Computed values

When NaHZnSiO$_4$ [P2$_1$2$_1$2$_1$, orthorhombic] ((100)-plane biaxial strain: +1.5%) is calculated with GGA-PBEsol, the longest distance from Na to its first shell of neighbours is 2.822 Å and the strain normal to the (100) plane is -1.045 %. When SnMgO$_3$ [C2/m, monoclinic] is calculated with optB88-vdW (remark: doubtful: it includes the strain energy of another functional's geometry), the energy of formation is -2.3 eV/atom. As measured, unstrained TiO2 (rutile, P42/mnm) has a smallest direct gap of 3.2 eV. We ran B3LYP on rutile (TiO$_2$) ((001)-plane biaxial strain: -0.75%) and found that its calculated smallest direct gap is 3.647 eV. We ran r2SCAN meta-GGA on ordered Ge$_{0.625}$Si$_{0.375}$ [Pmm2, orthorhombic] (uniaxial strain ∥ [100]: -0.75%) and found that its volume is 22 Å³/atom. When Hf2Zr4CS5 [P3m1] is calculated with SevenNet-0 (machine-learned potential) (remark: doubtful: it relaxed to a cell whose proportions differ from the given one's by over 8%), the volume is 17 Å³/atom. Experimentally, unstrained LiFePO4 (orthorhombic olivine, Pnma) has a saturation moment per atom of 0.6286 μB (single crystal, in a saturating field, 5 K, pulsed-field magnetization). We ran LAK on LiFePO4 [Pnma] (+1% biaxial strain in the (001) plane, other dimensions held) and found that its net moment is 0.6 μB/atom. We ran GGA-PBEsol on NbRuN2 [P-6] (at 6 GPa) and found that its lattice constant a is 5.080 Å, its lattice constant c is 5.679 Å, its density is 8.712 g/cm³, its mean distance to the nearest neighbour is 2.002 Å, its shortest distance from Nb to its first shell of neighbours is 2.115 Å and its longest distance from Nb to its first shell of neighbours is 2.141 Å. Experiment gives ZrCaO3 (Pm-3m) a volume of 12.99 Å³/atom (diffraction). We ran LAK on cubic ZrCaO$_3$ and found that its volume is 14 Å³/atom. When ordered Sn$_{0.2}$Si$_{0.8}$C [R3m, rhombohedral] is calculated with GFN1-xTB (tight binding), the calculated smallest direct gap is 2.807 eV. As measured, BaZr0.5Sn0.5O3 (alloy, Pm-3m) has a band gap of 4.2 eV (UV-vis diffuse reflectance at room temperature). When Ba2ZrSnO6 [P4/mmm] is calculated with HSE06@PBE, the calculated smallest direct gap is 5.658 eV. When Ag$_6$Cr$_7$O$_{14}$ [R$\bar{3}$, rhombohedral] is calculated with PBE+U, the largest spin moment on one atom is 2.970 μB. When Co$_3$La$_2$ [Cmce, orthorhombic] ((001)-plane biaxial strain: +2%) is calculated with GGA-PBEsol, the net moment is 0.4 μB/atom.